Simulation summary

Crystal, Space group, Method, Theoretical energy band gap [eV], experimental value
BiScTe3, R3m, HSE06, 1.1, -
orthorhombic lutetium tungstate, -, HSE06, 6.2, -
SnSrK2Te4, "I-42m, No. 121", HSE06, 1.6, -
SnGe7, P-43m, r2SCAN+rVV10, 0.0, "SnGe7 (alloy, Fd-3m): band gap 0.49 eV (film, 4 K, photoluminescence peak)"
AlGa2InO6, "P21/m, No. 11", HSE06, 4.0, -
Nb2HfC3, "Immm, No. 71", r2SCAN, 0.0, -
trirutile iron tellurate, -, r2SCANh, 2.8, -
HfIr2, Cmmm, PBEsol, 0.0, -